DFT results

ordered NaTa0.5Nb0.5O3 [R3] / r²SCAN+rVV10 / formation energy -2.85 eV/atom
LaGaGeI [R-3m] / r²SCAN+D4 / formation energy -1.01 eV/atom
TiTaO4I [Pmm2] / r²SCAN+rVV10 / formation energy -2.65 eV/atom
NiSi4 [R-3m] / DFT-r2SCAN / formation energy -0.16 eV/atom
Li4CeSn2 intermetallic [R-3m] / r²SCAN+rVV10 / formation energy -0.52 eV/atom
β-tellurium(VI) oxide / DFT-HSE06 / formation energy -0.78 eV/atom [experimental value: formation enthalpy -83.6 kcal/mol]
ScMgGe [Pnma] / DFT-r2SCAN / formation energy -0.61 eV/atom
Li4SrP2 [R-3m] / DFT-r2SCAN / formation energy -0.96 eV/atom
HfTiO4 [C2/c] / DFT-r2SCAN / formation energy -3.56 eV/atom [experimental value: HfTiO4 (orthorhombic alpha-PbO2 type, disordered, Pbcn): formation enthalpy -2034 kJ/mol, or -3.513 eV/atom (powder, 298 K, oxide-melt solution calorimetry with tabulated oxide enthalpies)]
CaSc3Zn8 intermetallic [Pmmm] / r²SCAN+rVV10 / formation energy -0.35 eV/atom
PrPd2Hg4Tl3 intermetallic [Amm2] / r²SCAN+rVV10 / formation energy -0.27 eV/atom
Pb3Te2Se [P-3m1] / r²SCAN+rVV10 / formation energy -0.54 eV/atom